At the rev-vdW-DF2 level, Cl3Ge (space group R-3) (P = 3 GPa) shows a median energy of optical transitions of 7.928 eV.
According to rVV10, C12H4I4O2S4 (space group P-1) ((100) plane strained biaxially by -0.5%) has an average volume per atom of 17 Å3/atom. As measured, unstrained C12H4I4O2S4 (P-1) has a volume of 17.76 Å³/atom (300 K, diffraction).
At the r2SCAN level, InSb3Sn2 (space group Cm) shows a calculated E_gap of 0.0 eV.
According to PET-OMat-S (machine-learned potential), AgAsKRb (space group P2_1/m) has a lowest zone-center optical phonon frequency (negative if imaginary) of 49.99 cm-1.
At the r2SCAN+D3(BJ) level, As3SeS2Cl3 (space group R3) shows an average volume per atom of 23 Å3/atom.
At the HSE06+D3(BJ) level, C10H12Br2CuN4O2 (space group P-1) (P = 2 GPa) shows a calculated E_gap of 2.4 eV.
According to r2SCAN, Al2C2Mo5N (space group R-3m) (P = 5 GPa) has a cell parameter a of 2.968 Å, a unit cell dimension c of 48.76 Å, a D_calc of 7.659 g cm⁻³, an avg. NN distance rNN of 2.237 Å, a d_min(Mo–first shell) of 2.076 Å and a longest Mo bond length in the first coordination shell of 2.166 Å.
At the OFR2 level, AgAuCo2In2 (space group P3m1) (remark: doubtful: it includes the strain energy of another functional's geometry) shows a heat of formation of 0.2 eV per atom.
At the PET-OMat-S (machine-learned potential) level, L12 CoNi3 (space group Pm-3m) (remark: doubtful: the cell is unstable against strain in DFT) shows a speed of sound (longitudinal, polycrystalline) of 5.908 km/s, a shear sound speed (polycrystalline) of 3.235 km/s and a Debye temperature ΘD from the average sound velocity of 485.9 K.
According to SCAN, Au2SiSe3 (space group Cmc21) (on the lattice of Ag2SiSe3) has a calculated E_gap of 1.6 eV.
According to r2SCAN+D3(BJ), AlGaSe2Te (space group R3m) has a heat of formation of -0.6 eV per atom.
At the r2SCAN level, Ti3Cu5 (space group P4/mmm) shows an average volume per atom of 14 Å3/atom.
According to vdW-DF-cx, WMoSe4 (space group Cmm2) (remark: doubtful: it includes the strain energy of another functional's geometry) has a heat of formation of -0.6 eV per atom.
According to r2SCAN, γ-germanium nitride has a median energy of optical transitions of 8.386 eV.
At the r2SCAN+D3(BJ) level, O3Se5W4 (space group Cm) shows a harmonic mean of the directional hole effective masses of 0.751 mₑ.
According to SCAN+rVV10, FNbO3Tl2 (space group I4mm) ([100] axis strained uniaxially by -1%) has a calculated E_gap of 2.2 eV.